Simulation summary

Calculations on Rh2CuAl in Fm-3m with HSEsol yield a calculated band gap of 0.0 eV. When unstrained Cu2CdSnSe4 (I-42m) is measured, the volume is 24.26 Å³/atom (diffraction). With hybrid DFT (HSE06), we obtain for stannite copper cadmium tin selenide ((100) plane strained biaxially by -3.6%) a cell volume per atom of 24 A^3/atom. With DFT-PBEsol, we obtain for KNa5O2S in Cm an isotropic aggregate V_S of 2.638 km/s and a Debye temperature Θ_D from the average sound velocity of 315.3 K. Calculations on ZnLa2BaTe5 in I4/mcm, tetragonal with r²SCAN+D4 yield a hole effective mass (harmonic mean over directions) of 0.439 mₑ.